Formula	Symmetry	Case	Functional	Remark	Result	experiment
hexagonal CInNbSc	P6$_3$mc	(10$\bar{1}$0) face, film 8.4 angstroms in thickness	SevenNet-0 (machine-learned potential)	-	surface energy 1.66 J/m²	-
tetragonal CN$_2$Nb$_4$	I$\bar{4}$m2	P incorporated on the N sublattice (P$_\text{N}$) (site 2 of 2), 1/10 substitution	GGA-PBEsol	-	lattice parameter along the a axis 4.424 Å; length of lattice vector c 8.740 Å; avg. dopant–NN distance (6 neighbors) 2.365 Å; ΔV$_{atom}$/V$_{atom}$ 2.608 %	-
TiVP2Te6	C2	sheet, 1 layer	MACE-MPA-0 (machine-learned potential)	doubtful: it includes the strain energy of another functional's geometry	formation energy per atom -0.24 eV per atom	-
orthorhombic K$_2$Se$_3$	Cmc2$_1$	-	GGA-PBEsol	-	ρ 3.588 g/cm³; mean NN distance 2.760 Å; lattice parameter along the a axis 7.472 Å; cell length b 10.47 Å; length of lattice vector c 7.454 Å; mean shortest distance from Se to any other atom 2.419 Å	density 3.31 g/cm³ (directly measured, not X-ray density), a = 7.692, b = 10.408, c = 7.717 Å (diffraction, on the paper's own axes)
rock-salt CNb	-	(001) face, film 11.1 angstroms in thickness	GGA-PBEsol	-	surface energy 1.72 J/m²	CNb (Fm-3m): mean surface energy 2.35 J/m²
Ca2Pt3O8	R-3m	-	SevenNet-0 (machine-learned potential)	-	Voigt–Reuss–Hill shear modulus 37.46 GPa; E$_{VRH}$ 102.0 GPa; elastic stiffness coefficient c$_{11}$ 209.6 GPa; elastic stiffness coefficient c$_{12}$ 125.0 GPa; elastic stiffness coefficient c$_{13}$ 80.82 GPa; elastic stiffness coefficient c$_{33}$ 147.6 GPa	-
trigonal AlGaInN$_3$	P3m1	(11$\bar{2}$0) face, film 6.6 angstroms in thickness	PBE+D3	-	IP 5.43 eV	-
PbSnSeTe	R3m	(11-20) surface, 6.7 Å film	HSE06@PBE	-	electron affinity 3.88 eV	-